Calculated properties

We ran DFT-PBE on TiNbMo intermetallic (Fmm2) and found that its density is 7.78 g/cm³, its energy above competing phases is 32 meV/atom, its cohesive energy is 6.23 eV/atom and its states at Fermi level is 1.29 per eV per atom. We ran DFT (r2SCAN) on BeCu₂SiTe₄ (I-4) and found that its theoretical band gap is 0.82 eV. When lead niobium oxide (Pb₂Nb₃O₉) (P4/mmm) is calculated with DFT (r2SCAN), the volume is 13.8 Å³ per atom. When AuSBr (P2₁/c) is calculated with mBJ, the theoretical excess of the least direct gap over the band gap in mBJ is 0.02 eV. When 1H-CaAlSi (P-6m2) is calculated with DFT (r2SCAN), the density is 2.37 g/cm³, the energy above competing phases is -4 meV/atom and the states at Fermi level is 0.32 per eV per atom. We ran DFT (r2SCAN) on vanadium manganese germanide (VMnGe₂) (P2₁) and found that its shear modulus is 73.2 GPa and its Young's modulus is 179 GPa. We ran r2SCAN+rVV10 on YTi6Cl16 (Pnnm) and found that its formation energy is -2.02 eV per atom. We ran DFT (r2SCAN) on silver yttrium fluoride (AgYF₄) (P3) and found that its theoretical least direct gap is 3.23 eV. We ran r2SCAN+rVV10 on Eu₃IBrF₄ (I4mm) and found that its shear modulus is 24 GPa and its Young's modulus is 61 GPa. When Rb2NaAu3Bi2 (R3m) is calculated with r2SCAN+rVV10, the volume is 30.2 Å³ per atom. When lithium iron sulfide (LiFeS₂) (Cm) is calculated with DFT (r2SCAN), the density is 2.66 g/cm³, the energy above competing phases is 12 meV/atom and the cohesive energy is 3.95 eV/atom. When MoTa₄CN₄ (Amm2) is calculated with r2SCAN+rVV10, the formation energy is -1.14 eV per atom. When Cr₂Fe₃Si₃O₁₂ garnet is calculated with r2SCAN+U (remark: the magnetic order is undecided), the magnetic moment is 0.90 μB per atom. Experimentally, Sr2CrOsO6 (R-3) has a saturation moment per atom of 0.022 μB (polycrystal, 4.5 K, vibrating-sample magnetometry up to 35 T). When strontium chromium osmium oxide (Sr₂CrOsO₆) (P4/nnc) is calculated with r2SCAN+U, the magnetic moment is 0.00 μB per atom. When barium tantalum oxide (Ba₂Ta₄O₁₁) (Pm) is calculated with DFT-PBE, the theoretical band gap is 0.00 eV. When potassium cobalt oxide (KCo₂O₃) (P2₁) is calculated with r2SCAN+U+rVV10, the largest atomic moment is 2.70 μB, the magnetisation is 0.00 T and the lead of parallel spins over the best other order is -148.1 meV per magnetic atom. When Fe₃Rh intermetallic (Fm-3m) is calculated with DFT-PBE, the volume is 12.7 Å³ per atom. We ran DFT (r2SCAN) on Lu₃O₆B (Pnma) and found that its density is 8.68 g/cm³, its energy above competing phases is 61 meV/atom and its cohesive energy is 7.16 eV/atom. We ran DFT-PBE on NdRu2Ga2B (P4/mmm) (remark: 4f levels left out) and found that its theoretical band gap is 0.00 eV. When strontium osmium oxide (Sr₃OsO₆) (P2₁/c) is calculated with DFT (r2SCAN), the density is 6.22 g/cm³ and the cohesive energy is 5.49 eV/atom. When P₄N₃Cl₁₁ (R3) is calculated with r2SCAN+D4, the volume is 25.9 Å³ per atom. When rubidium cobalt chromium fluoride (RbCoCrF₆) (C2/m) is calculated with r2SCAN+U, the density is 3.78 g/cm³ and the energy above competing phases is -8 meV/atom. When cubic cesium titanium(IV) iodide is calculated with hybrid DFT (HSE06), the theoretical least direct gap is 1.81 eV. We ran hybrid DFT (HSE06) on vanadium zinc oxide (V₂Zn₄O) (P-3m1) and found that its theoretical band gap is 0.00 eV. Experimentally, PbPo (Fm-3m) has a volume of 35.77 Å³/atom (diffraction). We ran r2SCAN+rVV10 on rock-salt lead polonide and found that its volume is 36.2 Å³ per atom. We ran r2SCAN+rVV10 on V₂Ni₅O₁₀F₂ (C2) and found that its density is 4.90 g/cm³, its energy above competing phases is 44 meV/atom and its cohesive energy is 5.24 eV/atom. When potassium aluminum sulfide (KAlS₂) (Cmc2₁) is calculated with HSEsol, the volume is 24.6 Å³ per atom. We ran DFT-PBE on HfO2 (Pca21) and found that its magnetic moment is 0.00 μB per atom. We ran DFT (r2SCAN) on Zr2AgIn (I4/mmm) and found that its theoretical band gap is 0.00 eV. We ran DFT-PBE on potassium gallium selenide (KGaSe₂) (I-42d) and found that its volume is 30.2 Å³ per atom. Measurements on Al0.5In0.5N (alloy, wurtzite, P63mc) find an optical gap of 2.56 eV (film, sputtered on sapphire, degenerate n-type 10^20-10^21 cm-3, Burstein-Moss shifted). We ran hybrid DFT (HSE06) on indium aluminum nitride (InAlN₂) (I-42d) and found that its theoretical least direct gap is 2.58 eV, its density is 5.58 g/cm³ and its energy above competing phases is 76 meV/atom. We ran r2SCAN+U on manganese niobium oxide (MnNbO₄) (Pc) and found that its largest atomic moment is 3.32 μB, its magnetisation is 0.00 T and its lead of parallel spins over the best other order is -6.4 meV per magnetic atom.